{"compound": "rhombohedral indium sesquioxide", "system": "under biaxial strain of +2% in the (0001) plane, other dimensions fixed", "method": "PET-OMAD-S (machine-learned potential)", "E_strained − E_unstrained [meV atom⁻¹]": 12.59, "mean biaxial stress (tension positive) [GPa]": 7.495}
{"compound": "LaNbO₈TaY", "space_group": "No. 3", "system": "+0.75% (001) biaxial strain", "method": "HSE06@PBE", "calculated band gap Eg [eV]": 5.48}
{"compound": "Ba2AlVO6", "space_group": "Pmm2", "method": "DFT-PBE", "mh* (harmonic average over directions) [m_e]": 1.375}
{"compound": "MoSe₄Sn", "space_group": "No. 156", "system": "pressurized to 4 GPa", "method": "rev-vdW-DF2", "remark": "doubtful", "near-Fermi-level density of states (DOS, window half-width ≈ 0.2 eV) [states/eV per atom]": 0.258}
{"compound": "CaO₂Sr", "space_group": "No. 166", "system": "under uniaxial strain of +1.2% in the [0001] direction", "method": "rigid-ion Morse (force field)", "atomic volume [A^3/atom]": 15.3}
{"compound": "caesium hexachloroplatinate (Cs₂PtCl₆)", "space_group": "No. 225", "system": "under uniaxial strain of +1.5% in the [001] direction", "method": "DFT-PBE", "E_strained − E_unstrained [meV atom⁻¹]": 0.250, "uniaxial stress σ (positive in tension) [GPa]": 0.163}
{"compound": "Cu₂Sb₂Se₅", "system": "nanosheet, +2% in-plane biaxial strain", "method": "vdW-DF-cx", "near-Fermi-level density of states (DOS, window half-width ≈ 0.2 eV) [states/eV per atom]": 0.695}
{"compound": "SiGe5N8", "space_group": "Pm", "system": "-1.2% biaxial strain in the (001) plane", "method": "DFT-PBEsol", "calculated minimum direct energy gap [eV]": 2.467}
{"compound": "Al₂LuO₆Y", "space_group": "No. 156", "method": "DFT-PBEsol", "atomic volume [A^3/atom]": 11.6}
{"compound": "In₃N₇Sc₄", "space_group": "No. 166", "system": "R-3m chemical order, 43% hetero-pairs", "method": "DFT-PBE", "mh* (harmonic average over directions) [m_e]": 0.426, "relative energy vs. R3m ordering [meV atom⁻¹]": 10.63}
{"compound": "TiO2", "space_group": "Fm-3m", "system": "on the lattice of ZrO2", "method": "LDA (VWN)", "me* [m_e]": 0.86, "expt.": "unstrained TiO2 (anatase, I41/amd): electron mass 1 m_e (smallest effective mass, slightly oxygen-deficient)"}
{"compound": "Al₃O₆Sc", "space_group": "No. 146", "method": "DFT-PBEsol", "me* [m_e]": 2.41}
{"compound": "Hf₃Si₄Zr", "space_group": "No. 36", "system": "Cmc21 chemical order, 50% hetero-pairs", "method": "DFT-PBEsol", "ΔEf [eV atom⁻¹]": -0.93}
{"compound": "fluorite-type ruthenium oxide", "method": "DFT-PBE", "ΔEf [eV atom⁻¹]": -0.88, "expt.": "RuO2 (P42/mnm): formation enthalpy -313.5 kJ/mol (298.15 K, solid-electrolyte emf with measured heat capacities)"}
{"compound": "CoFeNi₂", "space_group": "No. 99", "system": "under uniaxial strain of -2% in the [001] direction", "method": "DFT-PBE", "atomic volume [A^3/atom]": 11.0}
{"compound": "Ge₃O₈Sn", "space_group": "No. 12", "method": "DFT (LDA)", "atomic volume [A^3/atom]": 9.8}
{"compound": "AlInS₃", "space_group": "No. 8", "system": "under uniaxial strain of -2% in the [010] direction", "method": "B3LYP", "calculated minimum direct energy gap [eV]": 3.099}
{"compound": "B₃GaMnO₇", "space_group": "No. 67", "method": "PBE+U", "max. atomic spin moment ms [Bohr magnetons]": 4.690}
{"compound": "AlN₂Sc", "space_group": "No. 166", "system": "under uniaxial strain of +3% in the [11-20] direction", "method": "rSCAN", "atomic volume [A^3/atom]": 10.0}
{"compound": "In₃N₈Sc₅", "space_group": "No. 25", "system": "under uniaxial strain of +2.4% in the [010] direction", "method": "B3LYP", "calculated minimum direct energy gap [eV]": 2.530}
{"compound": "cubic elpasolite cesium sodium yttrium fluoride", "method": "DFT-HSE06", "calculated band gap Eg [eV]": 9.36}
{"compound": "CNb₃P₂", "space_group": "No. 164", "method": "MACE-MPA-0 (machine-learned potential)", "softest optical mode frequency at q = 0 (negative if unstable) [cm^-1]": 47.73}
{"compound": "Al₄SSe₃", "space_group": "No. 156", "method": "r²SCAN+D3(BJ)", "C13 [GPa]": 8.88, "C33 [GPa]": 33.97, "C44 [GPa]": 8.05}
{"compound": "Ta3Hf2MnSb2", "space_group": "Pm", "method": "DFT-PBE", "near-Fermi-level density of states (DOS, window half-width ≈ 0.2 eV) [states/eV per atom]": 0.715, "spin polarization near EF [%]": -15.12, "max. atomic spin moment ms [Bohr magnetons]": 2.000}